Co₆PdNi₅ [Immm, #71] by r2SCAN → net magnetization 1.26 Bohr magnetons per atom
Hf4ZrS5Se5 [P3m1] by rVV10 (remark: doubtful: the gap is so narrow that the bands may be inverted) → electron effective mass m* 0.64 mₑ
Ti2NbHfSi4 [Pmmm] by MACE-MPA-0 (machine-learned potential) → lowest optical-branch frequency at the BZ center (negative for an imaginary mode) -93.97 cm⁻¹
eta-Mn₃N₂, ↑↓↑↓ spin stacking of (100) planes by r2SCAN → average DOS within approximately ±0.4 eV of the Fermi level 0.302 states/eV per atom, maximum local spin moment 3.724 Bohr magnetons, energy relative to the FM-initialized state -266.7 meV per Mn atom; vs experiment: Mn3N2 (I4/mmm): ordered moment = 3.4 μB (for Mn, 11 K, neutron powder diffraction)
C₂₀H₁₆Br₄InS₈Se₈ [P-1, #2] by r2SCAN+D4 → theoretical bandgap 0.00 eV
ordered Be₂MgSe₀.₅Te₂.₅ [Cm, #8], P = 3 GPa by r2SCAN → longest Te–neighbour distance in the first coordination sphere 2.725 Å, dilatation ΔV/V -5.029 %
FeIr₄Cd₃ [P4/mmm, #123] by r2SCAN-L → formation energy 0.21 eV atom⁻¹
Y₃B [R-3m, #166] by PBEsol → atomic volume 25.6 Å³ per atom
MnI₂ [C2/m, #12], lattice fixed to that of MnAt₂ by PBEsol+DMFT → largest long-lived d-shell local moment in the paramagnetic state 4.882 Bohr magnetons, max. instantaneous d moment 4.894 Bohr magnetons
Sn₃CdS₄ [Pm-3m, #221] by r2SCAN → atomic volume 23.4 Å³ per atom
PbZrTi₂O₇ [P2₁/m, #11] by MACE-MPA-0 (machine-learned potential) → Hill shear modulus 54.88 GPa, E_VRH 142.6 GPa, Poisson's ratio (Hill) 0.299, longitudinal acoustic velocity (polycrystalline average) 5.806 km/s, S-wave velocity of the polycrystalline material 3.109 km/s, Debye temperature ΘD from the average sound velocity 434.6 K
γ''-NbNi3 [I4/mmm], +1.5% biaxial strain in the (001) plane by PBEsol → atomic volume 12.1 Å³ per atom; vs experiment: unstrained NbNi3 (I4/mmm): volume = 12.14 Å³/atom (diffraction)